When Sr2Al2O5 [Pbca] is calculated with HSE06, the theoretical least direct gap is 5.91 eV.

We ran PBE0 on TiVO4 [C222_1] and found that its theoretical least direct gap is 3.00 eV, its density is 4.05 g/cm³ and its energy above competing phases is 29 meV/atom.

When NaAsTe2 [C2] is calculated with HSE06, the theoretical least direct gap is 1.28 eV.

We ran HSE06 on MgHgSe2 [Pmn2_1] and found that its theoretical least direct gap is 1.32 eV and its theoretical band gap with spin-orbit coupling is 1.26 eV.

When CdAl4As4Se [R3m] is calculated with HSE06, the theoretical least direct gap is 2.34 eV, the density is 4.16 g/cm³ and the energy above competing phases is 13 meV/atom.

When Sr2MnS3 [Pnma] is calculated with HSE06, the theoretical least direct gap is 2.99 eV and the theoretical band gap with spin-orbit coupling is 2.99 eV.

We ran HSE06 on InAlSe3 [P6_1] and found that its theoretical least direct gap is 2.72 eV.

We ran HSE06 on MgCd2Se2S [Cmc2_1] and found that its theoretical least direct gap is 2.41 eV, its theoretical band gap with spin-orbit coupling is 2.31 eV, its density is 4.54 g/cm³ and its energy above competing phases is 32 meV/atom.

We ran r2SCANh on FeVMoO7 [P-1] and found that its theoretical least direct gap is 3.30 eV, its theoretical band gap with spin-orbit coupling is 3.28 eV, its density is 3.68 g/cm³ and its energy above competing phases is -1 meV/atom.

When Cd2Ge2As3P [C2] is calculated with r2SCAN+rVV10, the theoretical least direct gap is 0.44 eV.

When Na2HgSnS4 [I-4] is calculated with HSE06, the theoretical least direct gap is 2.59 eV and the theoretical band gap with spin-orbit coupling is 2.58 eV.

When CaZnSeS [P3m1] is calculated with HSE06, the theoretical least direct gap is 2.65 eV and the theoretical band gap with spin-orbit coupling is 2.52 eV.

When YVO4 (I41/amd) is measured, the optical gap is 4.0 eV (absorption edge, approximate) and the band gap is 3.7 eV (phosphor host, Eu activated). We ran HSE06 on scheelite-type YVO4 and found that its theoretical least direct gap is 4.40 eV and its theoretical band gap with spin-orbit coupling is 4.40 eV.

When BaUO4 [Pbcm] is calculated with HSE06, the theoretical least direct gap is 4.04 eV.

We ran HSE06 on AgCrF6 [P-1] and found that its theoretical least direct gap is 2.45 eV.

We ran HSE06 on Li3BiS3 [R-3] and found that its theoretical least direct gap is 3.22 eV, its density is 3.80 g/cm³ and its energy above competing phases is 25 meV/atom.

When diopside (CaMgSi2O6) [C2/c] is calculated with HSE06, the theoretical least direct gap is 7.01 eV.

In the lab, Gd2SiO5 (monoclinic, P21/c) shows a band gap of 5.95 eV (single crystal). We ran HSE06 on Gd2SiO5 [C2/c] and found that its theoretical least direct gap is 6.30 eV.

We ran HSE06 on SrAg2GeS4 [I-42m] and found that its theoretical least direct gap is 1.92 eV.

We ran HSE06 on Ra3Sc4O9 [R-3m] and found that its theoretical least direct gap is 5.21 eV.

In the lab, In2S3 (β, I41/amd) shows a smallest direct gap of 2.0 eV (300 K, optical). We ran HSE06 on ε-In2S3 and found that its theoretical least direct gap is 1.62 eV.

When LiHo3Ge2O8F2 [C2/c] is calculated with HSE06 (remark: 4f levels left out), the theoretical least direct gap is 6.19 eV and the theoretical band gap with spin-orbit coupling is 6.18 eV.

We ran r2SCANh on Lu2MoO6 [C2/c] and found that its theoretical least direct gap is 2.99 eV, its theoretical band gap with spin-orbit coupling is 2.96 eV, its density is 8.24 g/cm³ and its energy above competing phases is -30 meV/atom.

When Li2BaGeS4 (I-42m) is measured, the band gap is 3.66 eV (tetragonal), the band gap is 3.66 eV (powder) and the density is 3.303 g/cm³ (tetragonal, calculated from X-ray cell). We ran HSE06 on Li2BaGeS4 [I-42m] and found that its theoretical least direct gap is 3.25 eV, its theoretical band gap with spin-orbit coupling is 3.25 eV, its density is 3.25 g/cm³ and its energy above competing phases is -23 meV/atom.